First-principles data

With DFT-PBEsol, we obtain for Lu3S4 (C2/m, monoclinic) a heat of formation of -2.1 eV per atom.
Measurements on unstrained InN (P63mc) find a volume of 15.39 Å³/atom (diffraction). Calculations on wurtzite InN (P63mc) (-1.6% uniaxial strain along [11-20]) with DFT-PBEsol yield a volume of 15 A^3/atom.
With DFT-HSE06, we obtain for Al2Ga2SbAs3 (Pmm2, orthorhombic) a calculated Eg (direct) of 1.340 eV.
Calculations on MnCoIrSn (Pmmm, orthorhombic) with DFT-PBEsol yield a D(E) averaged from about 0.2 eV below to about 0.2 eV above EF of 0.702 states/eV per atom, a mean magnitude of the group velocity on the Fermi surface of 2.223 10⁵ m/s, a spin polarization near the Fermi level of 3.75 % and a maximum local spin moment of 3.432 μ_B.
With DFT-PBEsol, we obtain for K2MgGeSe2S2 (C2, monoclinic) a transverse wave speed cT in a polycrystalline solid of 2.070 km s⁻¹ and a θD from elastic constants of 235.1 K.
With GW (G0W0@r²SCAN), we obtain for SrYScTe4 (P2/m, monoclinic) (+2.4% biaxial strain in the (001) plane) a calculated energy band gap of 1.9 eV.
With PET-MAD-S 1.6+D3(BJ) (machine-learned potential), we obtain for InSbSeTe2 (C2/m, monoclinic) a volume of 30 A^3/atom.
Calculations on NbNiSn (F-43m, cubic) with DFT-PBEsol (remark: without LO-TO splitting) yield a highest Γ-point phonon frequency of 224 cm^-1.